Simulation summary

Crystal	Space group	System	Functional	Volume per atom [A^3/atom]	experiment
rock-salt SrS	-	+2% uniaxial strain along [001]	LAK	28	unstrained SrS (Fm-3m): volume = 27.14 Å³/atom (diffraction)
tantalum niobium nitride (Ta₂Nb₃N₅)	R3̄m	-	DFT (LDA)	10	-
TiNbRu₄IrAl₃	Amm2	-	DFT (r2SCAN)	14	-
CoNiGeSi	Pmn21	-	DFT (LDA)	12	-
HfZr3O8	C2/c	-	MACE-MPA-0 (machine-learned potential)	12	-
Zn2AsH	P4/mmm	-	PET-OMAD-S (machine-learned potential)	14	-
cadmium zinc telluride (CdZnTe₂)	P3m1	+1.5% biaxial strain in the (0001) plane	PBE+D3(BJ)	32	-
indium aluminum gallium nitride (InAl₄GaN₆)	P3m1	+3% biaxial strain in the (10-10) plane	PET-OMAD-S (machine-learned potential)	12	-